First-principles data

formula & space group & system & theory & remark & result & experimental value \\
\hline
Ga$_{2}$AlP$_{3}$ & I-4m2 & +1% [100] uniaxial strain, lateral dimensions fixed & GFN1-xTB (tight binding) & - & energy relative to the unstrained cell 0.859 meV/atom; uniaxial stress, positive in tension 1.234 GPa & - \\
FeCo$_{2}$Ni & R-3m & - & PET-OMat-S (machine-learned potential) & - & bulk modulus 142 GPa & - \\
CdI2-type hafnium disulphide & - & - & r2SCAN+D3(BJ)-ATM & without LO-TO splitting & highest zone-center phonon 334 cm-1 & highest zone-centre phonon = 338 cm⁻¹ (Raman at room temperature) \\
cubic pyrochlore Cd$_{2}$Re$_{2}$O$_{7}$ & - & - & GGA-PBEsol & - & formation energy -1.40 eV/atom & - \\